## orthorhombic Pb3Sb in Pmmm
r²SCAN results
remark: doubtful
average Fermi velocity: 7.464 10⁵ m/s

## monoclinic MoSeO4 in P2/m, at 7.5 GPa
MS2 results
electronic density of states near the Fermi level (within about 0.4 eV): 0.262 states/eV per atom
largest atomic spin magnetic moment: 1.278 μ_B

## Hf3Ge2 in P4/mbm
PET-OMat-S (machine-learned potential) results
V/N: 19.0 Å³/atom

## monoclinic Cd2PbSeTe2 in Cm
PBEsol results
remark: doubtful
mean electronic dielectric constant ε_∞: 9.619
static refractive index n(0) averaged over directions: 3.101

## trigonal MoWS3Se in P3m1, -2.25% biaxial strain in the (0001) plane, other dimensions held
HSE06@PBE results
computed min. direct gap: 2.172 eV

## orthorhombic CoMnB2 in Pmn2_1, +0.5% uniaxial strain along [100]
PBEsol results
unit-cell parameter a: 3.025 Å
length of lattice vector b: 5.208 Å
c-axis length: 3.971 Å
theoretical density: 7.194 g/cm³
average nearest-neighbor distance ⟨d_NN⟩: 1.960 Å
minimum first-shell distance around Co: 2.077 Å

## tetragonal barium metatitanate, -2.4% biaxial strain in the (110) plane
PET-OMAD-S (machine-learned potential) results
V/N: 12.3 Å³/atom
lab value: unstrained BaTiO3 (P4mm): volume 12.81 Å³/atom (298 K, diffraction)

## Cd3Cu5O8 in Imm2
PBE+D3(BJ) results
theoretical density: 6.404 g/cm³
average nearest-neighbor distance ⟨d_NN⟩: 1.999 Å
unit-cell parameter a: 5.510 Å
length of lattice vector b: 5.609 Å
c-axis length: 13.14 Å
mean distance d_avg of the 4 nearest atoms from the Cu site: 1.945 Å

## SnSiO4 in Cmmm
LDA results
static k value: 12.2

## cubic Pb2Ni3Si3P6 in I-43m
PBE results
total magnetic moment per atom: 0.06 μB/atom

## tetragonal NbTi4N5 in I4/m
PET-OMat-S (machine-learned potential) results
min. optical phonon freq. at Γ (imag. as negative): 133.8 cm⁻¹

## tetragonal WTaN2 in P4/mmm
PBEsol results
electronic density of states near the Fermi level (within about 0.2 eV): 0.520 states/eV per atom